Calculated properties

[DFT (PBEsol)] L10 PtV (remark: without LO-TO splitting): top optical phonon = 230 cm-1
[DFT (r2SCAN)] AuNbTi [P4/nmm, tetragonal], +2.4% strain along the [100] axis, no transverse cell relaxation: mean distance to the nearest neighbour = 2.782 Å, shortest distance from Nb to its first shell of neighbours = 2.815 Å, longest distance from Nb to its first shell of neighbours = 3.419 Å
[DFT (r2SCAN)] ordered Cd0.8Zn0.2S0.8Te0.2 [Imm2, orthorhombic]: volume = 26 Å³/atom
[AM05] RuY2Zn2 [I4/mmm, tetragonal] (remark: doubtful): density of states within about 0.2 eV of the Fermi level = 0.384 states/eV per atom
[vdW-DF3-opt2] H2S2Sr [P-3m1, trigonal]: energy of formation = -1.0 eV/atom
[PET-MAD-S 1.6 (machine-learned potential)] Al2As5B2Ga [R3m, rhombohedral]: energy of formation = -0.2 eV/atom
[PET-OMAD-S+D3(BJ) (machine-learned potential)] InPS2Se2 [C2, monoclinic]: bulk modulus = 29 GPa
[PET-OMAD-S (machine-learned potential)] AuNaRbSb [Ama2, orthorhombic] (remark: without LO-TO splitting): top optical phonon = 184 cm-1
[DFT (r2SCAN)] calcium pyroantimonate (Ca2Sb2O7) [C2/m, monoclinic]: static permittivity = 9
[DFT (PBEsol)] CuP2Y [I-4m2, tetragonal]: elastic constant C33 = 173.4 GPa, elastic constant C44 = 80.26 GPa, Poisson's ratio (Hill average) = 0.244, longitudinal speed of sound in a polycrystal = 6.205 km/s, transverse speed of sound in a polycrystal = 3.612 km/s, elastic Debye temperature = 463.7 K
[SevenNet-l3i5 (machine-learned potential)] GeNi6Si2 [P-6, hexagonal] (remark: doubtful: it relaxed to a cell whose proportions differ from the given one's by over 8%; without LO-TO splitting): top optical phonon = 399 cm-1
[HSEsol+SOC] Ag2Au3Sn [R32, rhombohedral]: density of states within about 0.2 eV of the Fermi level = 0.185 states/eV per atom
[hybrid DFT (HSE06)] HfSc2Zn [P4/mmm, tetragonal]: density of states within about 0.2 eV of the Fermi level = 0.652 states/eV per atom, mean Fermi velocity = 3.137 10⁵ m/s, shear modulus (Hill average) = 54.66 GPa, Young's modulus (Hill average) = 133.4 GPa, elastic constant C11 = 151.7 GPa, elastic constant C12 = 25.55 GPa
[DFT (r2SCAN)] AlMnOs [P4/nmm, tetragonal], uniaxial [100] strain of -2%: volume = 12 Å³/atom
[B3PW91] ordered Cd0.5Hg0.5Se [Cm, monoclinic], -0.75% (001) biaxial strain: calculated band gap = 0.9 eV
[DFT-LDA] NbP2Sc [R-3m, rhombohedral]: density of states within about 0.2 eV of the Fermi level = 0.399 states/eV per atom, mean Fermi velocity = 4.630 10⁵ m/s
[DFT (r2SCAN)] W5Y [P2/m, monoclinic]: lattice constant a = 4.530 Å, lattice constant b = 4.590 Å, lattice constant c = 5.462 Å, density = 16.20 g/cm³, mean distance to the nearest neighbour = 2.752 Å, mean distance from Y to its 14 nearest neighbours = 3.023 Å
[DFT (r2SCAN)] Au4Pt [I4/m, tetragonal]: volume = 17 Å³/atom
[BEEF-vdW] Au2Nb [Cmcm, orthorhombic]: density of states within about 0.2 eV of the Fermi level = 0.549 states/eV per atom
[MACE-MPA-0 (machine-learned potential)] A15 InNb3, under an applied pressure of 6 GPa: lowest optical phonon at the zone centre (negative if imaginary) = 74.02 cm⁻¹
[vdW-DF-cx] AsB5N2P2 [I-4m2, tetragonal]: calculated band gap = 0.3 eV
[MS2] HfSi6Ti2 [C222, orthorhombic]: energy of formation = -0.4 eV/atom
[DFT (PBEsol)] Mg3Se5TeZn3 [P3m1, trigonal]: hole mass (harmonic mean over directions) = 0.313 m_e, shear modulus (Hill average) = 18.91 GPa, Young's modulus (Hill average) = 50.63 GPa, elastic constant C11 = 79.75 GPa, elastic constant C12 = 41.58 GPa
[DFT (PBEsol)] Nb2Si2Ti [P4/mbm, tetragonal]: density of states within about 0.2 eV of the Fermi level = 0.284 states/eV per atom, shear modulus (Hill average) = 132.1 GPa, Young's modulus (Hill average) = 322.7 GPa, elastic constant C11 = 365.9 GPa, elastic constant C12 = 102.1 GPa, elastic constant C13 = 120.5 GPa
[hybrid DFT (HSE06)] AuGa3La [I4mm, tetragonal]: energy of formation = -0.7 eV/atom
[PBEsol+DMFT] C3NbSiW [P3m1, trigonal]: largest lasting moment of a d shell in the paramagnet = 0.055 μB, largest instantaneous moment of a d shell = 1.620 μB, mass enhancement of the quasiparticles = 1.032
[optB88-vdW] I4K2Se [I4/mmm, tetragonal]: energy of formation = -1.2 eV/atom
[revPBE0] Sc2InN3 [I4/mmm], at 20 GPa: calculated smallest direct gap = 2.300 eV
[PBEsol+U+D3] CuLuO2 [P63/mmc, hexagonal]: calculated smallest direct gap = 2.745 eV
[DFT-LDA] WPt2Cu [Pmmm]: density of states within about 0.2 eV of the Fermi level = 0.676 states/eV per atom, mean Fermi velocity = 4.600 10⁵ m/s
[DFT (r2SCAN)] Pd2B [Pnnm]: lattice constant a = 4.711 Å, lattice constant b = 5.136 Å, lattice constant c = 3.146 Å, density = 9.758 g/cm³, mean distance to the nearest neighbour = 2.110 Å; vs experimental value: a = 4.692, b = 5.127, c = 3.11 Å (diffraction, on the paper's own axes), density = 9.93 g/cm³ (orthorhombic, theoretical density)
[evGW0@r²SCAN] Ga2SeTe2 [Cc], -1% biaxial strain in the (010) plane: calculated smallest direct gap = 2.229 eV; vs experimental value: unstrained Ga2SeTe2 (defect zincblende with ordered vacancy planes, F-43m): band gap = 1.22 eV (optical transmission and reflectance)